DFT results

SrAg₂SiS₄ (I222) | DFT (r2SCAN) | bulk modulus K: 51 GPa
Ac₄N₃ (R-3m) | Ziman's formula (on r2SCAN's electron-phonon coupling, with PBEsol's spin-orbit correction) | temperature coefficient of the phonon-limited resistivity at room temperature (r2SCAN, with any spin-orbit correction): 0.372 % per K
BiScO₄ (Cmmm) | hybrid DFT (HSE06) | magnetic moment: 0.00 Bohr magnetons per atom
NaCo₂(SeO₄)₂(OH)·H₂O (Cm) | r2SCAN+rVV10 | bulk modulus K: 66 GPa
calcite-type FeBO₃ | r2SCAN+rVV10 | volume per atom: 8.9 Å^3/atom [experiment: volume = 8.95 Å³/atom (diffraction)]
Ga₂C₄As₂N₂H₁₆Se₇ (C2/c) | the Bethe-Salpeter equation (on r2SCAN's bands) | S1 exciton binding energy (BSE): 0.570 eV | energy spacing from the lowest singlet exciton (S1) to the first nondark one: 57 meV | exciton singlet–triplet splitting: 237.1 meV
Zr₂CO (C2/c), (24-1) slab | DFT (r2SCAN) | surface energy σ: 1.60 J/m2
Cs₂Hf(BO₃)₂ (R-3m), gap: G0W0 | the Bethe-Salpeter equation (on r2SCAN's bands) | S1 exciton binding energy (BSE): 1.030 eV | energy spacing from the lowest singlet exciton (S1) to the first nondark one: 872 meV | exciton singlet–triplet splitting: 14.0 meV
Y₅Ni₂Sb (I4/mcm) | DFT (r2SCAN) | ΔEf: -0.56 eV/atom
Cd₃SeS₂ (Imm2) | DFT (r2SCAN) | ρ: 5.02 g/cc | decomposition energy (negative if stable): 5 meV/atom | cohesive energy: 2.73 eV/atom
Mn3TeO6 (R-3) | hybrid DFT (HSE06) | computed min. direct gap: 2.51 eV
V₆FeGe (Pm-3) | DFT (r2SCAN) | width of the spectral range with hyperbolic behavior: 0.00 eV | metric chroma (C*): 2 | L*: 83.2 | red–green coordinate a*: -1 | color coordinate b*: 2 | minimum plasma frequency over polarization directions: 2.61 eV
LiNb₂O₅ (Cmcm) | MPB, on r2SCAN with the gap of HSE06 (remark: the shortest wavelength that was tried) | lower wavelength bound of a waveguide's anomalous-dispersion regime: 2174 nm
monoclinic N₂O₄ | rev-vdW-DF2 | volume per atom: 13.3 Å^3/atom [experiment: volume = 13.54 Å³/atom (228 K, diffraction)]
Cu2ZnMn3O8 (P4332) | Boltzmann equation in r2SCAN+U | off-diagonal share of the phonon thermal conductivity at room temperature in an r2SCAN+U BTE calculation: 11.11 % | average phonon linewidth-to-frequency ratio at room temperature from the Boltzmann transport equation with r2SCAN+U: 2.16 %
Ca₂Pd₂Bi (Fdd2), (131) slab | DFT (r2SCAN) | surface energy σ: 0.71 J/m2
CaZn₂Sb₂ (P-3m1) | DFT (r2SCAN) | modulus of rigidity (G): 20 GPa | E-modulus: 53 GPa
ordered ZnTe₀.₅S₀.₅ (Cm) | derived from AMSET without the carriers' screening of phonons (r2SCAN's bands fitted to HSE06's, with spin-orbit coupling), and from the phonons' Boltzmann equation (r2SCAN) | zT_max (n-type, 300 K, calculated κ_lat): 0.0083
Y2Te4O11 (C2/c) | PBE0 | computed min. direct gap: 5.55 eV | computed fundamental gap including spin–orbit effects: 5.44 eV | ρ: 5.76 g/cc | decomposition energy (negative if stable): -3 meV/atom
V₂WO₈ (Cm) | HSE06 with independent particles | HSE06 Abbe number: 15.1 | electronic dielectric constant ε∞ (HSE06, IPA): 4.85 | HSE06 absorption coefficient at 248 nm: 39.38 per μm
HgTi(AsO₄)₂ (C2/m), (001) slab | DFT (r2SCAN) | surface energy σ: 0.50 J/m2
In₂AlN₃ (P6₃mc) | HSEsol | ΔEf: -0.44 eV/atom
Sc₄CoTe (Pnma) | r2SCAN+rVV10 | volume per atom: 20.7 Å^3/atom
Rb₂BaO₂ (P-3m1) | hybrid DFT (HSE06) | computed min. direct gap: 2.83 eV
ZrRhCu (Cmcm) | DFT (r2SCAN) | ρ: 8.86 g/cc | decomposition energy (negative if stable): 10 meV/atom | cohesive energy: 5.59 eV/atom | N(EF): 0.64 per eV per atom
rock-salt BaTe (Fm-3m) | r2SCAN+rVV10 | modulus of rigidity (G): 19 GPa | E-modulus: 47 GPa
MgHf₄O₉ (C2/m) | DFT (r2SCAN) | bulk modulus K: 179 GPa
Hf₅Sn₄ (P6₃/mcm) | r2SCAN+rVV10 | ratio of the two largest principal plasma energies (smaller/larger): 0.62 | integrated solar absorptance A_sol of an optically flat surface: 47 % | luminous transmittance in daylight (10 nm film): 24 % | Q_LSP (−ε′/ε″) at 633 nm: 0.00 | optical reflectivity at a wavelength of 633 nm: 52 % | ΔR between polarizations at 633 nm: 4 points
K2Ni3Ge5O14 (P-1) | r2SCAN+U | bulk modulus K: 93 GPa
AgIn₅Te₄S₄ (P-42m) | r2SCAN+rVV10 | ΔEf: -0.51 eV/atom
Nb2NiSi2 (C2/m), spin-orbit: if heavy | linear response in r2SCAN | λep: 0.11
cubic perovskite BaSiO3 (Pm-3m) | G0W0 with spin-orbit coupling | computed electronic band gap: 3.89 eV